{"compound": "Y2H2BrI3", "space_group": "P-6m2", "system": "P3m1 order with 15% unlike pairs", "method": "rev-vdW-DF2", "volume per atom [Å3/atom]": 25.2}
{"compound": "La2Zr2O7", "space_group": "Fd-3m", "method": "MS0", "volume per atom [Å3/atom]": 14.3, "experiment": "volume = 14.35 Å³/atom (diffraction)"}
{"compound": "A-type Y2O3", "space_group": "#164", "system": "-3.6% [1-100] uniaxial strain", "method": "PET-OMat-S (machine-learned potential)", "volume per atom [Å3/atom]": 13.7, "experiment": "unstrained Y2O3 (Ia-3): volume = 14.90 Å³/atom (295 K, diffraction)"}
{"compound": "Sr2MoO5", "space_group": "#107", "method": "PBEsol", "volume per atom [Å3/atom]": 16.1}